revPBE0 gives tetragonal mercuric tungstate (HgWO$_4$) (space group #88) a calculated minimum direct band gap of 4.326 eV.
GGA-PBEsol predicts that tetragonal Co$_4$Si (space group #87) (ISPIN = 1) has a density of states within about 0.4 eV of the Fermi energy of 1.544 states/eV per atom and an energy relative to the ferromagnetically initialized state of 15.05 meV per Co atom.
BEEF-vdW gives Sc2Se3 (space group Fddd) (+3% uniaxial strain along [001], other dimensions held) a hole effective mass (harmonic mean over directions) of 0.373 m0, a strain energy E$_s$ of 5.823 meV per atom and a σ$_{uniaxial}$ (tensile > 0) of 2.511 GPa.
r²SCAN predicts that orthorhombic Mg$_4$Mo$_3$N$_8$W (space group #44) (-2% (001) biaxial strain) has a largest N–ligand distance in the first coordination shell of 2.144 angstrom and a strain along the (001) plane normal of 0.940 %.
EAM (force field) gives A15 Ta3Au (space group Pm-3n) (-1.2% uniaxial strain along [110]) an atomic volume of 18.9 Å^3/atom. As measured, unstrained Ta3Au (Pm-3n) has a volume of 17.78 Å³/atom (diffraction).
HSE gives tetragonal Lu$_2$O$_5$Sr$_2$ (space group #123) an atomic volume of 16.1 Å^3/atom.
r2SCAN+rVV10 predicts that cubic AlNiTi$_6$ (space group #200) (+0.5% (001) biaxial strain) has an atomic volume of 15.7 Å^3/atom.
PET-OMat-S (machine-learned potential) predicts that orthorhombic Ge$_4$HfPt$_4$Zr$_2$ (space group #71) has a bulk elastic modulus of 164 GPa.
SOGGA11-X predicts that cubic carbon bisulfide (CS$_2$) (space group #205) (-1.6% (001) biaxial strain) has a calculated VBM–CBM gap of 6.03 eV.
EAM (force field) predicts that PtAuAg2 (space group R-3m) has a bulk elastic modulus of 156 GPa.
mBEEF predicts that rhombohedral C$_3$HfNb$_3$Si (space group #160) has a calculated VBM–CBM gap of 0.00 eV.
B3PW91 gives orthorhombic CdCu$_2$SiTe$_4$ (space group #40) a median of the optical transition energies of 4.872 eV.
r²SCAN gives monoclinic CrReV$_8$ (space group #12) an average distance from the Re site to its 8 nearest neighbors of 2.577 angstrom.
GLLB-SC predicts that tetragonal CdN$_2$Si (space group #122) (-2.4% (001) biaxial strain) has a calculated VBM–CBM gap of 3.10 eV.
r²SCAN predicts that CdZn3S4 (space group I-42m) has an atomic volume of 20.9 Å^3/atom.
GGA-PBEsol gives tetragonal AlGa$_6$La (space group #123) (uniaxial strain ε = +2% along [110]) (remark: doubtful) a density of states within about 0.2 eV of the Fermi energy of 0.378 states/eV per atom and a strain energy E$_s$ of -0.719 meV per atom.
MACE-MPA-0 (machine-learned potential) gives monoclinic La$_4$P$_2$SeV (space group #10) (remark: not the ground state; without LO-TO splitting) a highest Γ-point phonon frequency of 232 cm^-1.
MACE-MPA-0 (machine-learned potential) predicts that orthorhombic Fe$_2$MnNi$_7$Pd$_2$ (space group #25) (-1.5% (001) biaxial strain) has an atomic volume of 12.0 Å^3/atom.
AM05 gives hexagonal chromium titanium aluminium carbide (TiCr$_2$AlC$_2$) (space group #194) a net magnetization of 0.30 μB/atom.
r2SCAN+rVV10 gives NiPS3 (space group C2/m) (+3% uniaxial strain along [100]) a calculated VBM–CBM gap of 1.34 eV. Measurements on unstrained NiPS3 (monoclinic, C2/m) find a band gap of 1.6 eV (approximate).
optB88-vdW gives orthorhombic Cu$_2$Pt$_6$Zn (space group #69) a formation energy of -0.20 eV per atom.
r²SCAN predicts that alpha-quartz silicon(IV) oxide (space group #154) (remark: without LO-TO splitting) has a highest Γ-point phonon frequency of 1163 cm^-1. When it is measured, the highest zone-centre phonon is 1157 cm⁻¹ (1.5 K, infrared reflectivity fit).
HSE gives SrLiBi (space group P-6m2) a Debye temperature from elastic constants of 208.0 K.
LDA predicts that orthorhombic AuBiCs$_2$ (space group #63) has an effective mass of electrons of 0.20 m0.